DFT results

According to PBE, In4Ga4Se6TeS (space group No. 38) has a lattice constant a of 6.430 Å, a lattice constant b of 11.61 Å, a lattice constant c of 11.63 Å, a density of 5.250 g/cm³, a mean distance to the nearest neighbour of 2.629 Å and a shortest distance from S to its first shell of neighbours of 2.333 Å.

At the LDA level, Mo3ReS8 (space group No. 187) (-1.5% uniaxial deformation along [1-100]) shows a density of states within about 0.4 eV of the Fermi level of 0.244 states/eV per atom.

At the LDA level, NbV3S4Se4 (space group No. 156) shows a density of states within about 0.4 eV of the Fermi level of 0.668 states/eV per atom, a spin polarisation near the Fermi level of -6.20 % and a largest spin moment on one atom of 0.596 μB.

According to LDA, SnPbGe2Se4 (space group No. 6) (+0.75% biaxial strain parallel to (001)) has a mean electron effective mass of 0.25 m_e.

According to PBEsol, HfTiGe2Si2 (space group No. 22) has a volume of 15.7 Å³/atom.

At the LDA level, Re2S3Se (space group No. 156) shows a bulk modulus of 57 GPa.

At the GFN1-xTB (tight binding) level, Si2GeN4 (space group No. 11) (-2% uniaxial deformation along [010]) shows a volume of 11.7 Å³/atom.

According to PBE, Ba2ZrTiO6 (space group P4/mmm) has a volume of 14.3 Å³/atom.

At the r2SCAN level, spinel magnesium scandium selenide shows a mean electron effective mass of 0.48 m_e.

According to PW91, Pt3Zn3Al2 (space group No. 160) has a calculated band gap of 0.00 eV.

At the LDA level, Ta2C (space group Fd-3m) (remark: doubtful: the average over energy may be far from the value at the Fermi level itself, and can even change the other way) shows a density of states within about 0.4 eV of the Fermi level of 0.674 states/eV per atom.

According to PBEsol, rhombohedral Sb (space group R-3m) has a density of 6.800 g/cm³, a mean distance to the nearest neighbour of 2.928 Å, a lattice constant a of 4.320 Å, a lattice constant c of 11.04 Å and a mean distance from the Sb site to its 6 nearest neighbours of 3.109 Å. As measured, it has a density of 6.62 g/cm³ (trigonal, 293 K) and a = 4.31 Å (trigonal).

At the r2SCAN level, AgCuCoSn (space group F-43m) shows a density of states within about 0.2 eV of the Fermi level of 0.306 states/eV per atom, a mean Fermi velocity of 7.802 10⁵ m/s, a spin polarisation near the Fermi level of -18.95 % and a largest spin moment on one atom of 1.741 μB.

At the PBE level, titanium monosulfide (space group No. 187) (remark: doubtful: it includes the strain energy of another functional's geometry) shows a formation energy of -1.48 eV/atom. Measurements on TiS (P63/mmc) find a formation enthalpy of -63.4 kcal/mol (298 K).

At the PBE level, PtIrGeSi (space group No. 6) shows a density of states within about 0.2 eV of the Fermi level of 0.153 states/eV per atom.

According to r2SCAN, face-centered cubic strontium has a volume of 56.5 Å³/atom. In the lab, Sr (Fm-3m) shows a volume of 56.32 Å³/atom (diffraction).